Task: estimate the PBE result for antifluorite Na₂O.
Answer: polycrystalline Poisson's ratio ν (Hill average) 0.229, speed of sound (longitudinal, polycrystalline) 6.055 km s⁻¹, aggregate shear-wave velocity VS 3.590 km s⁻¹ and Debye temperature from elastic wave velocities 483.3 K

Q: What does r2SCAN give for AlB2-type TiB₂?
A: The V/N is 9 A^3/atom.
Experimentally, it has a volume of 8.55 Å³/atom (diffraction).

Task: estimate the HSE06 result for zinc-blende CdS in F-43m.
Answer: calculated band gap 2.2 eV
When it is measured, the band gap is 2.42 eV (sphalerite, 298 K).

Q: What does r2SCAN give for antifluorite Li₂Se (+1.6% uniaxial strain parallel to [001])?
A: The conduction-band effective mass is 0.38 m_0.